{"formula": "Co₂NiCuAl₄", "sg": "#38", "case": "neutral aluminum-site vacancy (site 1 of 2), 32-atom cell, from the pure elements", "xc": "HSE06", "remark": "doubtful: it includes the strain energy of another functional's geometry", "energy of formation [eV]": 1.57}
{"formula": "Hg2ZnTe3", "sg": "P3m1", "case": "In substituting for Hg (site 1 of 2), 1 in 8", "xc": "HSE06", "calculated largest gap near E_F [eV]": 0.361, "calculated energy separation between the highest filled and lowest empty states [eV]": 0.000}
{"formula": "Ca₃Pt₂Ge₃", "sg": "#11", "case": "neutral calcium-site vacancy (9-fold site), 32-atom cell, from the pure elements", "xc": "PBEsol", "energy of formation [eV]": 2.88}
{"formula": "Pt₅Ag₆", "case": "(100) surface slab, about 9 Å thick ({211} on the underlying cubic axes), with Ni for the outermost Pt", "xc": "HSE06", "remark": "doubtful", "WF [eV]": 4.35}
{"formula": "Hf₂Ti₂VSe₁₀", "case": "arsenic-on-selenium substitution (next to 1 Hf and 2 Ti) in a sheet, 5% As", "xc": "HSE06", "density of states within about 0.4 eV of the Fermi energy [states/eV per atom]": 0.114}
{"formula": "Y₅Ir₃", "sg": "#9", "case": "calcium-on-yttrium substitution (5-fold site), 1 in 20", "xc": "PET-OMAD-S (machine-learned potential)", "substitutional energy [eV]": 0.55}
{"formula": "Pd₂Ag₇", "sg": "#162", "case": "(0001) face, 20.8 Å film", "xc": "PBEsol", "specific surface energy [J/m^2]": 1.04}
{"formula": "CoPtSe₄", "sg": "#1", "xc": "r²SCAN", "remark": "doubtful: it includes the strain energy of another functional's geometry", "formation energy per atom [eV/atom]": -0.37}
{"formula": "HfAu5Zn4", "sg": "P4/mmm", "case": "(110) surface, 8.8 Å film", "xc": "PBEsol", "density of states within about 0.2 eV of the Fermi energy [states/eV per atom]": 0.416}
{"formula": "BaCaPt", "sg": "#129", "case": "(001) face, 16.1 Å film", "xc": "PBEsol", "specific surface energy [J/m^2]": 0.37}
{"formula": "Sc₃RuRh₂Ga₃", "sg": "#189", "case": "(10-10) face, 12.6 Å film", "xc": "PET-OMat-S (machine-learned potential)", "specific surface energy [J/m^2]": 1.49}
{"formula": "B1 YSb", "xc": "PBEsol", "remark": "doubtful", "lattice constant a [Å]": 6.117, "lab value": "a = 6.165 Å (diffraction)"}
{"formula": "LaScRhSi₂", "sg": "#119", "case": "aluminum-on-silicon substitution, 1 in 10", "xc": "r2SCAN+SOC", "density of states within about 0.4 eV of the Fermi energy [states/eV per atom]": 0.415}
{"formula": "SrRhGe₃", "sg": "#107", "case": "neutral germanium-on-rhodium antisite defect, 25-atom cell", "xc": "LDA", "density of states within about 0.4 eV of the Fermi energy [states/eV per atom]": 0.339}
{"formula": "WPt5", "sg": "R32", "case": "(10-10) surface, 6.9 Å film", "xc": "LDA", "calculated bandgap [eV]": 0.00}
{"formula": "AgCdGaTe₃", "sg": "#8", "case": "lead-on-silver substitution, 1 in 6", "xc": "r2SCAN-L", "calculated largest gap near E_F [eV]": 0.337, "calculated energy separation between the highest filled and lowest empty states [eV]": 0.000}
{"formula": "Y₄RuIr", "sg": "#15", "case": "tantalum-on-yttrium substitution (12-fold site), 1 in 16", "xc": "optB88-vdW", "remark": "doubtful: it includes the strain energy of another functional's geometry", "substitutional energy [eV]": 1.23}
{"formula": "ZrSnS₄", "case": "gallium-on-tin substitution in a sheet, 1 in 6", "xc": "HSE06", "calculated largest gap near E_F [eV]": 1.237, "calculated energy separation between the highest filled and lowest empty states [eV]": 0.000}
{"formula": "LuInO3", "sg": "Pnma", "xc": "r²SCAN", "lattice constant a [Å]": 5.719, "cell parameter along the b axis [Å]": 8.159, "cell length c [Å]": 5.402}
{"formula": "YRh₄Ge₂", "sg": "#136", "case": "(001) face, 7.7 Å film", "xc": "HISS", "calculated bandgap [eV]": 0.00}
{"formula": "ordered Sr₀.₈Ca₀.₂S", "sg": "#139", "case": "(100) face, 6.3 Å film", "xc": "mBEEF", "calculated bandgap [eV]": 1.74}
{"formula": "Mg₃Bi₂", "sg": "#167", "case": "(0001) face, 17.2 Å film", "xc": "r²SCAN", "VBM depth below vacuum [eV]": 5.33}
{"formula": "La₂YLuO₆", "sg": "#14", "case": "neutral yttrium-site vacancy, 40-atom cell, from the pure elements", "xc": "r²SCAN", "energy of formation [eV]": 13.84}
{"formula": "Cs₃K₂AgSb₂", "sg": "#166", "xc": "LDA", "remark": "doubtful", "harmonic average of the effective mass of holes over crystal directions [m_e]": 1.130}
{"formula": "CoCuAl5", "sg": "R3m", "xc": "EAM (force field)", "remark": "doubtful: it relaxed to a cell whose proportions differ from the given one's by over 8%", "lowest optical-branch frequency at the BZ center (negative for an imaginary mode) [cm⁻¹]": 50.88}
{"formula": "GdCuO2", "case": "(11-20) film, about 7 Å thick (on the ordered crystal's own axes), with Co for the outermost Gd", "xc": "HISS", "VBM depth below vacuum [eV]": 6.24}
{"formula": "Sn₂PtSe₆", "sg": "#148", "case": "freestanding sheet, 1 layer", "xc": "HSEsol", "VBM depth below vacuum [eV]": 6.64}
{"formula": "Zr₈CN₂", "sg": "#12", "xc": "vdW-DF2", "remark": "doubtful: it includes the strain energy of another functional's geometry", "formation energy per atom [eV/atom]": -0.83}
{"formula": "ZrTiAs₂Te₂", "sg": "#44", "xc": "r²SCAN", "lattice constant a [Å]": 3.668, "cell parameter along the b axis [Å]": 5.350, "cell length c [Å]": 13.28}
{"formula": "Ca₂CoCuN₂", "sg": "#47", "case": "neutral copper-on-calcium antisite defect, 24-atom cell", "xc": "r2SCAN+rVV10", "remark": "doubtful: the moment doesn't fit the electron count, so bands are partly filled on this k-mesh", "net magnetic moment of the simulation cell (spin only) [μB]": 0.605, "largest atomic spin magnetic moment [μB]": 1.661}
{"formula": "Y₂TaPd₉", "sg": "#123", "xc": "OFR2", "density of states within about 0.4 eV of the Fermi energy [states/eV per atom]": 0.200}
{"formula": "Y₄FeZn₃", "sg": "#123", "case": "magnesium-on-zinc substitution (14-fold site), 1 in 12", "xc": "HSEsol", "density of states within about 0.4 eV of the Fermi energy [states/eV per atom]": 0.616, "spin polarization near the Fermi level [%]": -1.71, "largest atomic spin magnetic moment [μB]": 3.323}